Simulation summary

Within MEAM (force field), MnCoNi$_6$ (No. 123) (-3% [001] uniaxial strain) is found to have an atomic volume of 11.1 Å^3/atom. HfSnSi$_2$O$_8$ (No. 3) (-1% biaxial strain parallel to (010)) was studied in r2SCAN, where its atomic volume equals 10.8 Å^3/atom. ordered Ge$_{0.9}$Si$_{0.1}$ (No. 160) (-1% biaxial strain parallel to (0001)) was studied in GFN1-xTB (tight binding), where its atomic volume equals 23.8 Å^3/atom. Within PBEsol, stannite-type CZTSe (-0.8% biaxial strain parallel to (001)) is found to have an atomic volume of 22.6 Å^3/atom. Measurements on unstrained Cu2ZnSnSe4 (I-42m) find a volume of 22.93 Å³/atom (diffraction). Within GFN1-xTB (tight binding), PtS$_2$ (platinum(IV) sulfide) (No. 164) is found to have an atomic volume of 16.1 Å^3/atom. In the lab, PtS2 (P-3m1) shows a volume of 18.26 Å³/atom (diffraction). LaYAl$_2$O$_6$ (No. 121) (-1.6% [100] uniaxial strain) was studied in PET-OMat-S (machine-learned potential), where its atomic volume equals 10.6 Å^3/atom. Within GFN1-xTB (tight binding), ordered WSe$_{1.75}$Te$_{0.25}$ (No. 156) (+3% biaxial strain parallel to (0001)) is found to have an atomic volume of 19.8 Å^3/atom. TaNbC2 (R-3m) (-1% biaxial strain in the (0001) plane) was studied in LDA, where its atomic volume equals 10.7 Å^3/atom.